Simulation summary

1. CuAu-ordered GaAlN2 [P-4m2], (110) in-plane biaxial strain of -1.5%: DFT-HSE06 calculated smallest direct gap 4.247 eV
2. KLaHf2O6 [Fm-3m], at 8 GPa: DFT-HSE06 calculated smallest direct gap 4.727 eV
3. monoclinic KH2PO3S [Cm]: GW (G0W0 from PBE) calculated smallest direct gap 7.439 eV
4. β-Si3N4 [P63/m], -0.5% uniaxial strain along [0001]: GFN1-xTB (tight binding) calculated smallest direct gap 5.160 eV [expt.: unstrained Si3N4 (γ, spinel, Fd-3m): band gap 5.05 eV (direct)]
5. trigonal InGa2N3 [P3m1], (0001) in-plane biaxial strain of +2%: HSE06@PBE calculated smallest direct gap 1.412 eV
6. orthorhombic Al3B5N8 [Pmm2], at a pressure of 2 GPa: HSE06@PBE calculated smallest direct gap 4.098 eV
7. α-boron [R-3m], (10-10) in-plane biaxial strain of -2.4%: GW (G0W0 from PBE) calculated smallest direct gap 2.229 eV [expt.: B (amorphous): smallest direct gap 1.38 eV (film, from spectral dependence of imaginary permittivity, optical constants)]
8. HfO2 [P42/nmc], +2.25% biaxial strain in the (001) plane: HSE06@PBE calculated smallest direct gap 6.221 eV [expt.: unstrained HfO2 (monoclinic, P21/c): smallest direct gap 5.61 eV (powder, 300 K, diffuse reflectance)]